formula, symmetry, case, observed, method, remark, result
PbCd4S5, No. 139, -, -, N12, -, calculated band gap 0.0 eV
Au2Cu, Cmcm, -, -, WC, doubtful: it includes the strain energy of another functional's geometry, energy relative to the I4/mmm order 19.01 meV/atom
Ga4AlP2As3, No. 44, "+2.4% biaxial strain in the (010) plane, other dimensions held", -, HSE06, -, onset of strong absorption (10 per μm) 2.632 eV; reflectance at 589 nm 31.22 %; refractive index at 589 nm 3.532; refractive index at 193 nm 1.786; extinction coefficient at 193 nm 2.848
NiGe (nickel germanide), No. 198, +2% uniaxial strain along [111], -, r2SCAN, -, lattice constant a 4.681 Å; density 8.508 g/cm³; mean distance to the nearest neighbour 2.427 Å; shortest distance from Ni to its first shell of neighbours 2.418 Å; longest distance from Ni to its first shell of neighbours 2.927 Å; mean transverse strain -0.677 %
HfTiGe, P4/nmm, -, -, r2SCAN, -, volume 18 Å³/atom
VWGe4, No. 12, -, -, r2SCAN, -, shortest distance from V to its first shell of neighbours 2.656 Å; longest distance from V to its first shell of neighbours 2.769 Å
ReTe2Cl12, P-1, "+2.4% uniaxial strain along [001], other dimensions held", -, r2SCAN-L, -, net moment 0.2 μB/atom
HfV2SiC4, No. 156, at 8 GPa, -, TM, -, density of states within about 0.2 eV of the Fermi level 0.614 states/eV per atom
Zr4Pd4In2BiSb, I-4, +0.5% biaxial strain in the (001) plane, -, PET-OMAD-S (machine-learned potential), -, "energy relative to the unstrained cell 0.586 meV/atom; mean in-plane stress, positive in tension 0.884 GPa"
BaLaRu2O6, P4/mmm, on the lattice of BaLaFe2O6, -, PBEsol+DMFT, -, calculated band gap 0.0 eV
Zn6SSeTe4, No. 8, -, -, PET-MAD-S 1.6 (machine-learned potential), -, bulk modulus 35 GPa
SbGaO3, R3m, -, -, HSE06, -, volume 13 Å³/atom
SrIr2O6, P-31m, -, -, MACE-MPA-0 (machine-learned potential), -, energy of formation -1.4 eV/atom
FeNb2TeS5, No. 8, -, -, rVV10, -, volume 21 Å³/atom
In8AsPS4, No. 38, -, -, PBEsol, -, energy of formation -0.2 eV/atom
LuOF (lutetium oxyfluoride), No. 166, -, -, HSE06, -, volume 13 Å³/atom
double perovskite Ba2MgUO6, -, -, "highest zone-centre phonon = 753 cm⁻¹ (powder, Raman)", PBEsol, without LO-TO splitting, top optical phonon 748 cm-1
LaPtPd2Ga2, No. 65, -1.2% biaxial strain in the (010) plane, -, r2SCAN, -, longest distance from Ga to its first shell of neighbours 2.571 Å; strain normal to the (010) plane 0.995 %
HfPdCu, No. 107, -1% biaxial strain in the (110) plane, -, HISS, -, "density of states within about 0.2 eV of the Fermi level 0.260 states/eV per atom; mean Fermi velocity 7.040 10⁵ m/s; energy relative to the unstrained cell 3.763 meV/atom; mean in-plane stress, positive in tension -3.877 GPa"
rhombohedral perovskite BiAlO3, -, -2.4% uniaxial strain along [11-20], -, MS2, -, mean electron mass 0.34 m_e
C10H10O2S2, No. 15, -0.75% biaxial strain in the (010) plane, -, r2SCAN+rVV10, -, "energy relative to the unstrained cell 0.120 meV/atom; mean in-plane stress, positive in tension -0.292 GPa"
HfSnS3Se, No. 6, -, -, SevenNet-0+D3(BJ) (machine-learned potential), -, volume 22 Å³/atom
MgIn2SeSTe2, No. 7, -, -, r2SCAN, -, mean electron mass 0.21 m_e
HfTiSe4, No. 15, -, -, rVV10, -, volume 24 Å³/atom
LaErAg2Si2, No. 164, -, -, r2SCAN, -, calculated band gap 0.0 eV
Sc2FeZn4Ge2, No. 139, spins alternating (101) planes, -, HSE06, -, net moment 0.0 μB/atom
C4H3F2N, No. 61, at 1 GPa, -, rVV10, -, hole mass (harmonic mean over directions) 2.387 m_e
LaCrH6, No. 166, -, -, HSE06, not the ground state, lowest optical phonon at the zone centre (negative if imaginary) 109.6 cm⁻¹
Os2CoGe, No. 216, -, -, PBEsol+SOC, -, net moment 0.4 μB/atom
cubic barium titanate, No. 221, at 8 GPa, -, PBEsol, doubtful, hole mass (harmonic mean over directions) 1.069 m_e
TaCo, No. 166, -, -, r2SCAN, doubtful: the cell is unstable against strain in DFT, bulk modulus 180 GPa
LiSnAs, R-3m, -, -, rev-vdW-DF2, -, energy of formation -0.4 eV/atom